Calculated properties

compound	symmetry	system	experiment	functional	remark	result
TaW	Pm-3m	-	-	GGA-PBE	-	DOS within ~0.2 eV of EF 0.732 states/eV per atom; ⟨vF⟩ 6.753 10⁵ m/s; ΔE relative to P2/m -44.94 meV per atom
SiO2	P6222	-1% uniaxial strain along [11-20]	-	PET-OMAD-S (machine-learned potential)	-	strain energy 0.510 meV per atom; longitudinal stress in uniaxial tension (+) or compression (−) -1.172 GPa
strontium zirconium titanium oxide (Sr2ZrTiO6)	Pmm2	pressure: 4 GPa	-	WC	-	electron effective mass m* 1.29 m_e
Al3B3N4As2	P3m1	-	-	r2SCAN+D3(BJ)	-	a-axis length 2.946 Å; unit-cell edge length c 20.69 Å; density ρ 3.409 g/cc; average nearest-neighbour interatomic distance 1.842 Å; minimum distance from As to its nearest neighbors 2.044 Å; distance from As to its farthest first-shell neighbor 2.511 Å
antifluorite Na2Se	-	ε_[001] = -2%, uniaxial	unstrained Na2Se (Fm-3m): volume = 26.31 Å³/atom (diffraction)	GGA-PBE	-	V/N 26.4 A^3/atom
LuAlO3	P63/mmc	-1.5% biaxial strain in the (10-10) plane	-	r²SCAN	-	V/N 11.2 A^3/atom
InBiSb2Te6	Cm	ε_[010] = -1%, uniaxial	-	PBE+D3(BJ)	-	distance from Sb to its farthest first-shell neighbor 3.231 Å; ⟨ε⊥⟩ 0.341 %
tungsten molybdenum selenide (WMoSe6)	P21	-	-	GGA-PBEsol	-	heat of formation -0.05 eV atom⁻¹
Al	-	-	-	AM05	-	DOS within ~0.2 eV of EF 0.399 states/eV per atom; ⟨vF⟩ 14.44 10⁵ m/s
greenockite (CdS)	-	[0001] axis strained by +2.4%, remaining dimensions unchanged	-	PET-OMAD-S (machine-learned potential)	-	strain energy 4.172 meV per atom; longitudinal stress in uniaxial tension (+) or compression (−) 2.216 GPa
Fe	I4/mmm	-	Fe (fcc, Fm-3m): ordered moment = 0.7 μB (for Fe, metastable fcc phase)	GGA-PBEsol	-	DOS within ~0.4 eV of EF 1.336 states/eV per atom; maximum atom-resolved spin moment 1.631 μ_B
intermetallic MnFe3Ni3Co	Pmm2	pressure: 3 GPa	-	GGA-PBEsol	-	V/N 10.8 A^3/atom
gallium aluminum nitride (GaAl3N4)	P-43m	pressure: 4 GPa	-	GGA-PBEsol	-	a-axis length 4.378 Å; density ρ 4.089 g/cc; average nearest-neighbour interatomic distance 1.890 Å
Ga2In2AsSb3	Cm	+0.5% (001) biaxial strain	-	GGA-PBEsol	-	a-axis length 14.63 Å; lattice parameter b 4.407 Å; unit-cell edge length c 7.579 Å; density ρ 5.589 g/cc; average nearest-neighbour interatomic distance 2.603 Å; minimum distance from Ga to its nearest neighbors 2.476 Å
H2Sb2HfO6	P-3m1	-	-	PBE+D3(BJ)	-	V/N 15.3 A^3/atom
Al6P3As2Sb	P3m1	-	-	GGA-PBE	doubtful	electron effective mass m* 0.23 m_e
platinum iridium aluminum arsenide (PtIrAlAs)	Pmn21	-	-	GGA-PBE	without LO-TO splitting	maximum zone-center phonon frequency (no LO-TO splitting) 341 cm^-1
Cr3SiO8	Pmmm	-	-	r²SCAN	-	DOS within ~0.4 eV of EF 0.311 states/eV per atom; degree of spin polarisation around EF 99.85 %; maximum atom-resolved spin moment 2.366 μ_B
NaBeAs	P63/mmc	started as P63mc	-	HSE06@PBE	-	computed Eg 2.01 eV
HgCTe2	R3m	-	-	rev-vdW-DF2	-	DOS within ~0.2 eV of EF 0.518 states/eV per atom; ⟨vF⟩ 4.488 10⁵ m/s
Ti4LaCa2LiO12	I4/mmm	pressure: 8 GPa	-	PBE+U	doubtful	hole eff. mass (directional harmonic avg.) 1.855 m_e
PdPtGeSi	Pm	-	-	AM05	-	DOS within ~0.2 eV of EF 0.262 states/eV per atom
niobium tungsten titanium oxide (Nb2WTiO8)	Pm	+1.6% (001) biaxial strain	-	r²SCAN	-	V/N 11.4 A^3/atom
HfSSe	C2/m	-	-	HSE06@PBE	-	computed Eg 1.16 eV